Simulation summary

Crystal, Space group, System, measured, Method, Remark, Result
Sr-Pt-Au compound Sr2PtAu, P4/mmm, -, -, TM, -, density of states within about 0.2 eV of the Fermi level 0.469 states/eV per atom; mean Fermi velocity 6.057 10⁵ m/s
platinum sulfide (PtS), P42/mmc, +0.75% shear strain between [110] and [001], -, PET-MAD-S 1.6 (machine-learned potential), -, energy relative to the unstrained cell 0.086 meV/atom; shear stress 0.174 GPa
V2ZrN, Cmmm, -, -, LAK, -, density of states within about 0.2 eV of the Fermi level 0.913 states/eV per atom; mean Fermi velocity 2.171 10⁵ m/s
cadmium aluminum boride (CdAlB4), Immm, -, -, PBEsol, without LO-TO splitting, highest zone-center phonon frequency 837 cm⁻¹
SnPtS3Te, Cm, -, -, rVV10, doubtful: it relaxed to a cell whose proportions differ from the given one's by over 8%, density of states within about 0.4 eV of the Fermi level 0.249 states/eV per atom
BaCa4Cd, P4/mmm, +3% biaxial strain in the (001) plane, -, HSEsol, without LO-TO splitting, highest zone-center phonon frequency 174 cm⁻¹
Y4AsSbBi2, P2/m, on the lattice of Sc4AsSbBi2, -, r2SCAN, -, mean distance to the nearest neighbour 2.877 Å; mean distance from the Y site to its 6 nearest neighbours 2.924 Å
potassium lanthanum niobium oxide (KLa2NbO6), C2/m, "+3% biaxial strain in the (010) plane, other dimensions held", -, TASK, -, calculated band gap 5.04 eV
wolframite-type InVO4, P2/c, -, InVO4 (Cmcm): highest zone-centre phonon = 918 cm⁻¹ (Raman), PBEsol, without LO-TO splitting, highest zone-center phonon frequency 805 cm⁻¹
tin germanide (SnGe9), Imm2, -, -, PET-OMAD-S (machine-learned potential), -, volume 23.9 Å³ per atom
InAl3BP5, R3m, -, -, GFN1-xTB (tight binding), without LO-TO splitting, highest zone-center phonon frequency 640 cm⁻¹
Li2ZrP2, P-3m1, -, -, OFR2, -, formation energy -1.02 eV per atom
Cu2HgSnSSe3, Cm, -, -, HISS+SOC, -, calculated band gap 0.92 eV
silver tin lead bromide (Ag2SnPbBr6), Cm, -, -, BLYP, -, calculated smallest direct gap 2.514 eV
LiIrS2, P-3m1, -, -, PET-OMat-S (machine-learned potential), -, volume 16.1 Å³ per atom
Mo-Ni-Cu compound MoNiCu, I4mm, -, -, r2SCAN, without LO-TO splitting, highest zone-center phonon frequency 254 cm⁻¹
Cu-Pt-Al compound CuPt4Al5, P4/m, -, -, TM, -, calculated band gap 0.00 eV
Sr-Ni-Ag-Zn compound SrNiAgZn, R3m, -, -, r2SCAN, -, density 6.139 g/cm³; mean distance to the nearest neighbour 2.675 Å; lattice constant a 4.320 Å; lattice constant c 16.04 Å; mean distance from the Ag site to its 6 nearest neighbours 2.626 Å
monoclinic CaC2-III, -, -, -, evGW0@PBEsol, -, calculated smallest direct gap 4.862 eV
MgZnSi2P4, I-4, -, -, PBEsol, doubtful, mean electronic relative permittivity 9.909; mean lattice thermal conductivity at 300 K 16.52 W/(m K); lattice thermal conductivity across the c axis at 300 K 16.81 W/(m K); lattice thermal conductivity along the c axis at 300 K 15.94 W/(m K); mean lattice thermal conductivity at 300 K with a single isotope of each element 17.01 W/(m K); long-wavelength refractive index (mean over directions) 3.148
In4SnO8, C2/m, -, -, MACE-MPA-0 (machine-learned potential), -, volume 15.0 Å³ per atom
Ca-Zn-Al compound Ca2Zn3Al, Cm, -, -, PET-OMAD-S (machine-learned potential), without LO-TO splitting, highest zone-center phonon frequency 273 cm⁻¹
Sr2MgBN3, P4/mmm, -, -, PBEsol, -, elastic Debye temperature 338.2 K
barium tin nitride (BaSnN2), P4/nmm, on the lattice of BaTiN2, -, HSE06, -, lowest optical phonon at the zone centre (negative if imaginary) 94.92 cm⁻¹